Calculated properties

Within PET-OMat-S (machine-learned potential), SnAu5 [R32, no. 155] (+3% biaxial strain parallel to (0001)) is found to have a V/N of 19.2 Å³ per atom. Experimentally, unstrained SnAu5 (R32) has a volume of 17.88 Å³/atom (diffraction).

Within r²SCAN, In2TlCsCl4 [P2/m, no. 10] (using the RbTlIn2Cl4 cell parameters) (remark: doubtful) is found to have a CBM effective mass of 0.44 m_0.

Within LDA, CrSiO3 [Pmma] (spins parallel) (remark: doubtful: it relaxed to a cell whose proportions differ from the given one's by over 8%) is found to have a net spin moment of 0.80 μ_B/atom.

PtSnHfTe6 [P3m1, no. 156] (4.5 GPa) was studied in r²SCAN+D3(BJ), where its DOS within ~0.2 eV of EF equals 0.353 states/eV per atom.